Compound & Symmetry & System & Theory & Remark & Result & experimental value \\
\hline
CoMgCr$_4$O$_8$ & F$\bar{4}$3m & - & AM05 & not the ground state & largest single-site spin moment (m$_{max}$) 2.846 μ_B & - \\
1T-TaSe$_2$ & - & - & LDA (VWN) & - & electronic density of states near the Fermi level (within about 0.2 eV) 0.488 states/eV per atom; Fermi-surface average of v$_F$ 5.719 10⁵ m/s & - \\
ordered InP$_{0.5}$As$_{0.5}$ & P$\bar{4}$m2 & lead replacing indium (next to 4 P), with 25% lead & r²SCAN & - & calculated energy of the lowest unoccupied state relative to the highest occupied state 0.000 eV & - \\
Al3SbAs2 & Cm & - & PBE & - & calculated electronic band gap 1.11 eV & - \\
In$_2$GaAlP$_3$Sb & Pmm2 & - & PET-OMat-S (machine-learned potential) & - & enthalpy of mixing ΔH$_{mix}$ from the Pmm2 end members Ga$_3$AlP$_3$Sb and In$_3$AlP$_3$Sb 4.137 meV/atom & - \\
WMoS$_2$Se$_2$ & P$\bar{6}$m2 & neutral tungsten vacancy, calculated in a cell of 24 atoms & vdW-DF-cx & doubtful: the moment doesn't fit the electron count, so bands are partly filled on this k-mesh & net spin magnetic moment per cell 0.625 μ_B; largest single-site spin moment (m$_{max}$) 0.092 μ_B & - \\
CdHgSSe & R3m & neutral hydrogen in an interstitial position, 28-atom supercell, referenced to the pure elements & PET-MAD-S 1.6 (machine-learned potential) & - & energy of formation 0.58 eV & - \\
bcc Ta & - & (111) face, thickness t = 7.6 Å & LDA & doubtful: it includes the strain energy of another functional's geometry & γ$_{surf}$ 3.07 J m-2 & Ta (Im-3m): mean surface energy = 2.5 J/m² (at the melting point) \\
Ir$_2$Si$_3$ & P$\bar{3}$m1 & - & r²SCAN & - & electronic density of states near the Fermi level (within about 0.4 eV) 0.209 states/eV per atom & - \\
W$_2$Mo & P$\bar{3}$m1 & (10$\bar{1}$0) face, thickness t = 7.7 Å & LDA & - & mean nearest-neighbour distance 2.564 Å; geometric slab thickness excluding atomic radii 6.047 Å; minimum atomic pair distance r$_{min}$ 2.532 Å & - \\
Zr$_2$CN & P4/mmm & oxygen replacing carbon, on 1 of 8 sublattice sites & PBEsol & doubtful & ΔE$_{sub}$ -3.67 eV & - \\
Co & Fm$\bar{3}$m & - & r²SCAN & - & electronic density of states near the Fermi level (within about 0.4 eV) 0.746 states/eV per atom; spin polarization near the Fermi level -65.87 %; largest single-site spin moment (m$_{max}$) 1.943 μ_B & Co (cubic close-packed (fcc), nanocrystalline, Fm-3m): ordered moment = 1.8 μB (film, 21.6 nm, for Co, 300 K, SQUID magnetometry) \\